{"compound": "TaNb3S4Se4", "space_group": "No. 156", "system": "N_S (site 1 of 4), x_N = 25%", "method": "PBE+D3(BJ)", "cell parameter a [angstrom]": 3.325, "unit cell dimension c [angstrom]": 23.49, "mean distance between the dopant and its 3 nearest neighbours [angstrom]": 2.084, "volumetric strain based on volume per atom [%]": -4.132}
{"compound": "iron cobalt oxide FeCoO4", "space_group": "No. 10", "method": "r2SCAN+rVV10", "density of states within about 0.2 eV of the Fermi energy [states/eV per atom]": 0.262, "spin polarisation near the Fermi level [%]": -97.36, "largest single-site spin moment (m_max) [μB]": 2.215}
{"compound": "SiC", "space_group": "No. 156", "system": "Mo_Si (site 2 of 5), 1 out of 20", "method": "DFT (PBE)", "remark": "doubtful: the moment doesn't fit the electron count, so bands are partly filled on this k-mesh", "net magnetic moment of the simulation cell (spin only) [μB]": 0.876, "largest single-site spin moment (m_max) [μB]": 0.679}
{"compound": "Ti-W compound TiW", "space_group": "No. 65", "system": "Hf_Ti, 1 out of 16", "method": "DFT (PBEsol)", "substitutional energy [eV]": 0.45}
{"compound": "potassium titanium fluoride K2TiF6", "space_group": "No. 147", "system": "Ti_i⁰, periodic cell with 27 atoms", "method": "DFT (PBEsol)", "remark": "doubtful: the moment doesn't fit the electron count, so bands are partly filled on this k-mesh", "net magnetic moment of the simulation cell (spin only) [μB]": 1.726, "largest single-site spin moment (m_max) [μB]": 0.574}
{"compound": "In2Ga4P3Sb3", "space_group": "No. 25", "system": "Zn_Ga (next to 4 Sb), 1 out of 8", "method": "PET-MAD-S 1.6 (machine-learned potential)", "substitutional energy [eV]": 0.26}
{"compound": "Y2ScAlO6", "space_group": "R3", "method": "B3LYP", "calculated electronic band gap [eV]": 6.71}
{"compound": "Yb-Mg-Bi compound YbMg2Bi2", "space_group": "No. 164", "system": "Vac_Mg⁰, 30-atom supercell at -1.2% (0001) epitaxial strain", "method": "DFT (PBE)", "remark": "4f levels left out", "calculated largest gap near E_F [eV]": 0.375, "calculated highest occupied to lowest unoccupied eigenvalue gap [eV]": 0.000, "experimental value": "undoped YbMg2Bi2 (P-3m1): band gap = 0.3 eV (powder, thermal gap from Arrhenius fit of intrinsic resistivity)"}
{"compound": "W-Ta compound W2Ta3", "space_group": "No. 69", "system": "O_i⁰, Ta-rich limit, 35-atom supercell", "method": "r2SCAN meta-GGA", "ΔE_f [eV]": -3.56}
{"compound": "Al2Se2ClBr", "space_group": "No. 25", "system": "biaxially strained by -1.2% in the ordered crystal's own (001) plane", "method": "r2SCAN+rVV10", "calculated largest gap near E_F [eV]": 1.520, "calculated highest occupied to lowest unoccupied eigenvalue gap [eV]": 1.520}
{"compound": "indium aluminum nitride InAlN2", "space_group": "No. 160", "system": "Pb_Al, 1 out of 7", "method": "r2SCAN+D3(BJ)", "largest single-site spin moment (m_max) [μB]": 0.168}
{"compound": "LaSO", "space_group": "Cmce", "system": "(110) surface, 8.0 Å film", "method": "r2SCAN+D3(BJ)", "specific surface energy [J/m²]": 1.16}